First-principles data

LiAgGa2S4 (Pc) / derived from HSE06, and from the study of doping limits (r2SCAN, against HSE06's band edges) / energy span from the hole-doping limit to the electron-doping limit 1.81 eV
Sc4SbS3(10-12) (#194) / r2SCAN+rVV10 / surface formation energy 1.09 J m-2
CrB-type VB (Cmcm) / r2SCAN+rVV10 / net magnetization 0.00 μ_B/atom
Pt2ZnAl (Fm-3m), (221) surface / r2SCAN meta-GGA / vacuum work function 4.75 eV
Nb7RhGa24(001) (#123) / r2SCAN meta-GGA / surface formation energy 1.26 J m-2
Cs3In2Br7 (#139) / r2SCAN meta-GGA / enthalpy of formation -1.51 eV per atom
PrPdSb2 (P4/nmm), (103) surface / r2SCAN meta-GGA / vacuum work function 4.06 eV
MnRuAs2 (#11) / r2SCAN meta-GGA / maximum local moment m_max 3.63 μ_B / spontaneous magnetization 0.00 T / magnitude of the spin polarization at the Fermi level 0.00 % / energy gain of the FM state over the most stable alternative spin configuration -100 meV per magnetic atom
Hf5N4 (C2/m), no spin / r2SCAN meta-GGA / atomic volume 12.8 Å^3/atom
KAlO2(100) (#122) / r2SCAN+rVV10 / surface formation energy 1.49 J m-2
Lu2MoO6(110) (#15) / r2SCAN meta-GGA (remark: about 1.5 eV less on a face of like energy) / electron affinity χ from a semilocal functional 5.89 eV / semilocal IP 8.18 eV
Cs3Te2S (#189) / G0W0 from r2SCAN / quasi-particle gap from single-shot GW 2.44 eV
LaNi4B (#191) / r2SCAN meta-GGA / atomic volume 12.9 Å^3/atom; vs measured: volume = 13.90 Å³/atom (diffraction)
Ru2B3 (P63/mmc) / r2SCAN meta-GGA / atomic volume 9.3 Å^3/atom; vs measured: volume = 9.36 Å³/atom (diffraction)
Mn4Ta2O9 (#165) / r2SCAN meta-GGA / shear modulus of elasticity 54 GPa / E-modulus 146 GPa
2H-LiNbSe2 (#194) / r2SCAN meta-GGA / density ρ 5.87 g/cm3 / energy relative to competing phases -28 meV/atom
Cu2Ga2Se3S (#5) / r2SCAN meta-GGA / shear modulus of elasticity 34 GPa / E-modulus 88 GPa
ScBO3 (#15) / r2SCAN meta-GGA / B_0 197 GPa; vs measured: ScBO3 (R-3c): bulk modulus = 166 GPa (synchrotron powder XRD in a diamond anvil cell at room temperature)
Zr4Si3Sb5 (P-42m), (001) surface / r2SCAN meta-GGA / vacuum work function 4.95 eV
BaCo2P2(103) (#139) / r2SCAN meta-GGA (remark: on (103), next to Ba and P) / activation barrier E_a for dissociative adsorption of H2(g) calculated with the r2SCAN functional 0.77 eV / ΔE‡_diss(H2*, r²SCAN) 0.98 eV / E_TS for H2 dissociation in r2SCAN 0.77 eV / E_FS(H2 dissociation, adjacent fragments, r²SCAN) 0.74 eV
MgNbPt2 (#139) / r2SCAN meta-GGA / enthalpy of formation -0.63 eV per atom
Sr4HfO6(11-20) (#167) / r2SCAN meta-GGA / surface formation energy 0.86 J m-2
HfTi4N6 (#63), H in dilute solid solution / r2SCAN meta-GGA / N-site substitutional solution enthalpy of H 1.60 eV / E_sol(H_N) at the solubility limit 2.05 eV / misfit volume of substitutional hydrogen on the nitrogen sublattice -0.7 Å3
Mg17Al11Sn(110) (#8) / r2SCAN meta-GGA (remark: on the MgAl side of (110), next to Mg) / ΔE‡_diss(NH3*, r²SCAN) 1.32 eV / activation barrier E_a for dissociative adsorption of NH3(g) calculated with the r2SCAN functional 0.41 eV / E_FS(NH3 dissociation, adjacent fragments, r²SCAN) -1.42 eV / E_TS for NH3 dissociation in r2SCAN 0.406 eV